compound & space group & system & theory & result & measured \\
\hline
NaPaO₃ & P4/nmm & - & DFT-HSE06 & computed smallest valence-to-conduction band separation at the same k-point 3.84 eV & - \\
PbW2O8 & P213 & - & DFT-HSE06 & computed smallest valence-to-conduction band separation at the same k-point 4.07 eV & - \\
Ni3Ge3V2O12 & C2/m & - & r2SCAN+U & computed smallest valence-to-conduction band separation at the same k-point 1.65 eV & - \\
Cs₂Pb₂O₃ & P1̄ & - & DFT-HSE06 & computed smallest valence-to-conduction band separation at the same k-point 3.18 eV; computed band gap with SOC 3.08 eV; crystal density 4.97 g/cc; decomposition energy (negative if stable) 39 meV atom⁻¹ & - \\
Ag2Te & I4132 & - & DFT-HSE06 & computed smallest valence-to-conduction band separation at the same k-point 0.69 eV & - \\
Sc₂Te₃ & C2/m & treated as non-magnetic & r2SCAN+rVV10 & computed smallest valence-to-conduction band separation at the same k-point 0.43 eV & - \\
SeO₂ & Pbcm & - & DFT-HSE06 & computed smallest valence-to-conduction band separation at the same k-point 5.14 eV & - \\
ZnSn3O7 & P-1 & - & DFT-r2SCAN & computed smallest valence-to-conduction band separation at the same k-point 1.82 eV & - \\
KNiV₃O₉ & P6̄c2 & - & DFT-PBEsol & computed smallest valence-to-conduction band separation at the same k-point 1.14 eV & - \\
Ag₆VCl₈ & Fm3̄m & - & DFT-HSE06 & computed smallest valence-to-conduction band separation at the same k-point 2.22 eV & - \\
K₂TiO₂(O₂) & C2/c & - & DFT-HSE06 & computed smallest valence-to-conduction band separation at the same k-point 5.00 eV; crystal density 3.01 g/cc; decomposition energy (negative if stable) 29 meV atom⁻¹ & - \\
Ca₂PbO₄ & Pbam & - & DFT-HSE06 & computed smallest valence-to-conduction band separation at the same k-point 3.13 eV; computed band gap with SOC 2.88 eV; crystal density 6.06 g/cc; decomposition energy (negative if stable) -34 meV atom⁻¹ & optical gap = 2.94 eV (from a Tauc plot, at an unstated temperature, by diffuse reflectance, on a powder) \\
Rb2GeO3 & Cmc21 & no spin & DFT-HSE06 & computed smallest valence-to-conduction band separation at the same k-point 4.70 eV; crystal density 3.97 g/cc & - \\
Ag₂CdSnTe₂Se₂ & Fmm2 & - & r2SCANh & computed smallest valence-to-conduction band separation at the same k-point 0.48 eV; crystal density 5.80 g/cc; decomposition energy (negative if stable) 15 meV atom⁻¹ & - \\
AlSiAsO₆ & P4₂nm & - & DFT-HSE06 & computed smallest valence-to-conduction band separation at the same k-point 4.74 eV; computed band gap with SOC 4.74 eV & - \\
Sr₃SbI₃ & I4₁32 & - & DFT-HSE06 & computed smallest valence-to-conduction band separation at the same k-point 2.32 eV & - \\
SrAu₂O₄ & I4₁/a & - & HSEsol & computed smallest valence-to-conduction band separation at the same k-point 3.40 eV; computed band gap with SOC 3.26 eV; crystal density 9.53 g/cc & - \\
SrIBr & P3̄m1 & - & vdW-DF-cx & computed smallest valence-to-conduction band separation at the same k-point 4.09 eV & SrIBr (Pnma): optical gap = 5.7 eV (78 K) \\
ordered Ga₀.₂Al₀.₈N & P6₃mc & - & r2SCAN+rVV10 & computed smallest valence-to-conduction band separation at the same k-point 3.98 eV & - \\
Th₂O₃Te & P4/nmm & - & DFT-HSE06 & computed smallest valence-to-conduction band separation at the same k-point 1.66 eV & - \\
K2CaOsO6 & Fm-3m & - & DFT-HSE06 & computed smallest valence-to-conduction band separation at the same k-point 2.09 eV & - \\
AgZn₂AlO₄ & Pmn2₁ & - & DFT-HSE06 & computed smallest valence-to-conduction band separation at the same k-point 2.55 eV; computed band gap with SOC 2.31 eV & - \\
Zn₆PdO₈ & Fm3̄m & - & DFT-HSE06 & computed smallest valence-to-conduction band separation at the same k-point 3.00 eV; computed band gap with SOC 2.97 eV; crystal density 6.66 g/cc; decomposition energy (negative if stable) 96 meV atom⁻¹ & - \\
HfTiS6 & Pm & - & DFT-HSE06 & computed smallest valence-to-conduction band separation at the same k-point 1.50 eV; computed band gap with SOC 1.46 eV & - \\